Simulation summary

According to r2SCAN+rVV10, monoclinic La4SnBiTe2 in P2/m has an elastic tensor component C44 of 47.2 GPa, an elastic tensor component C55 of 46.2 GPa, an elastic tensor component C66 of 32.3 GPa, an elastic tensor component C15 of -20.7 GPa, an elastic tensor component C25 of 19.7 GPa and an elastic tensor component C35 of -0.4 GPa.
According to r2SCAN+U, RbCr4O8 in I4/m has a Rb 4p electron count per atom (filled states) of 5.9, an occupied Rb 4p band centre relative to EF of -10.11 eV, a Cr 3d electron count per atom (filled states) of 4.0, an occupied Cr 3d band centre relative to EF of -3.35 eV, an O 2p electron count per atom (filled states) of 4.9 and an occupied O 2p band centre relative to EF of -3.94 eV.
According to r²SCAN, β-Cd2(OH)3Cl has a cell volume per atom of 14.0 Å³/atom. In the lab, it shows a volume of 13.99 Å³/atom (diffraction).
According to r²SCAN, tetragonal MnNi14Cu in P4/mmm has a Mn 3d electron count per atom (filled states) of 5.7, an occupied Mn 3d band centre relative to EF of -2.69 eV, a Ni 3d electron count per atom (filled states) of 8.8, an occupied Ni 3d band centre relative to EF of -2.30 eV, a Cu 3d electron count per atom (filled states) of 9.7 and an occupied Cu 3d band centre relative to EF of -3.04 eV.
According to r²SCAN, monoclinic CaPt6B3 in Cm has an electric field gradient (EFG) Vzz at calcium nuclei of 1.74 ×10²¹ V/m², a Ca quadrupolar asymmetry parameter ηQ of 0.47, an unsigned quadrupole coupling constant (QCC) of Ca of 1.71 MHz and a Ca NQR frequency ν_NQR (highest line) of 0.359 MHz.
At the r²SCAN level, tetragonal CrFeNi2 in I-4m2 shows an average net Bader charge per Cr atom of 0.72 e, an average net Bader charge per Fe atom of 0.17 e and an average net Bader charge per Ni atom of -0.45 e.
At the r2SCAN+rVV10 level, orthorhombic RbAgThS3 in Cmcm shows an elastic tensor component C11 of 95.5 GPa, an elastic tensor component C12 of 19.9 GPa, an elastic tensor component C13 of 16.4 GPa, an elastic tensor component C22 of 37.3 GPa, an elastic tensor component C23 of 16.3 GPa and an elastic tensor component C33 of 114 GPa.
According to r2SCAN+rVV10, monoclinic Zn3PBr2F in Pm has a me* (5° from a*) of 0.33 m₀ and a me* perpendicular to that axis of 0.26 m₀.
According to r²SCAN, monoclinic Cr2SbS2 in P2_1/m has an elastic tensor component C11 of 73.6 GPa, an elastic tensor component C12 of 12.3 GPa, an elastic tensor component C13 of 18.7 GPa, an elastic tensor component C22 of 91.0 GPa, an elastic tensor component C23 of 39.3 GPa and an elastic tensor component C33 of 77.6 GPa.
At the r²SCAN level, tetragonal ScFeNiSi2 in I-4m2 shows a Re(ε) at 633 nm of -0.61 and an imaginary dielectric function ε2(633 nm) of 14.
According to r2SCAN shifted to the HSE06 gap, tetragonal Mg30CdZnO32 in P4/mmm has an E_onset (direct absorption, α = 1/μm) of 6.11 eV, a calculated energy difference ΔE (absorption onset minus band gap) of 0.80 eV, an E_onset (direct absorption, α = 10/μm) of 6.59 eV, a 589 nm absorption coefficient due to k-conserving transitions of 0.00 per μm and an ideal solar cell efficiency for a 0.5 μm thick absorber with direct absorption only of 0.0 %.
At the r2SCAN+U level, orthorhombic NiCoF4 in Cmmm shows a calculated aV (lowest direct gap) of 0.82 eV, a volume scaling exponent of the magnetic moment of 0.06 and a K of 119 GPa.